{"compound": "Ge3N4", "space_group": "P31c", "system": "+2.4% uniaxial strain along [11-20]", "method": "MACE-MPA-0+D3(BJ) (machine-learned potential)", "volume [Å3/atom]": 13}
{"compound": "TaNb2Hg6In3", "space_group": "Cmmm", "method": "r²SCAN+D3(BJ)+SOC", "volume [Å3/atom]": 22}
{"compound": "InYO2", "space_group": "R-3m", "method": "HSE06", "volume [Å3/atom]": 17}
{"compound": "Ti₄AlC₂As", "space_group": "P6̄m2", "method": "MACE-MPA-0 (machine-learned potential)", "volume [Å3/atom]": 14}
{"compound": "Ba₂ZnSeO₆", "space_group": "Fm3̄m", "system": "+1.2% biaxial strain in the (001) plane", "method": "PET-MAD-S 1.6+D3(BJ) (machine-learned potential)", "volume [Å3/atom]": 13}
{"compound": "Pt₃Rh", "space_group": "Pm3̄m", "system": "at 4 GPa", "method": "vdW-DF-C09", "volume [Å3/atom]": 15}
{"compound": "NbWMo₂", "space_group": "P4/mmm", "method": "r²SCAN+rVV10", "volume [Å3/atom]": 16}
{"compound": "MgScHf", "space_group": "P4/nmm", "method": "r²SCAN-L", "volume [Å3/atom]": 23}
{"compound": "Si₇C", "space_group": "I4̄2m", "system": "at 10 GPa", "method": "GFN1-xTB (tight binding)", "volume [Å3/atom]": 17}
{"compound": "ordered Pt₄Sn₀.₅Ge₀.₅", "space_group": "C2/m", "method": "MACE-MPA-0 (machine-learned potential)", "volume [Å3/atom]": 17}
{"compound": "CuGeP₂", "space_group": "I4̄2d", "system": "-1% biaxial strain in the (001) plane", "method": "r²SCAN", "volume [Å3/atom]": 18}
{"compound": "ZnPb₂Se₃", "space_group": "P3̄m1", "method": "vdW-DF-C09", "volume [Å3/atom]": 25}
{"compound": "ErCoCu", "space_group": "Imma", "method": "HSE12", "remark": "doubtful: it relaxed to a cell whose proportions differ from the given one's by over 8%", "volume [Å3/atom]": 17}
{"compound": "TiPd₇", "space_group": "Fm3̄m", "system": "+1.5% biaxial strain in the (001) plane", "method": "EAM (force field)", "volume [Å3/atom]": 15}
{"compound": "LaCo₂B₂", "space_group": "I4/mmm", "system": "-3% biaxial strain in the (001) plane", "method": "PBEsol", "volume [Å3/atom]": 12}
{"compound": "InTaO₄", "space_group": "Cmmm", "system": "+4.5% biaxial strain in the (001) plane", "method": "revTPSS", "volume [Å3/atom]": 13, "lab value": "unstrained InTaO4 (P2/c): volume 11.98 Å³/atom (diffraction)"}